DFT results

1. HfSi5C6 (P3m1): r²SCAN volume 11.2 Å³ per atom
2. cubic double perovskite Ba2YNbO6: GGA-PBEsol volume 14.9 Å³ per atom [experimental value: volume = 14.99 Å³/atom (diffraction)]
3. Al5BN3P3 (Cm), at 6 GPa: GGA-PBEsol density of states within about 0.4 eV of the Fermi level 0.087 states/eV per atom
4. LaAg (Pm-3m): GGA-PBEsol density 7.748 g/cm³, mean distance to the nearest neighbour 3.251 Å, lattice constant a 3.754 Å, mean distance from the La site to its 8 nearest neighbours 3.251 Å [experimental value: a = 3.815 Å (295 K)]
5. SrFe2HfO6 (R3): r2SCANh net moment 0.00 μB per atom
6. SnGe2Te3 (P3m1): r²SCAN volume 29.6 Å³ per atom
7. Zn3HgS2Se2 (Cm): GGA-PBE mean electron mass 0.08 electron masses
8. Cr2MnSb3 (P-3m1): SevenNet-0 (machine-learned potential) bulk modulus 76 GPa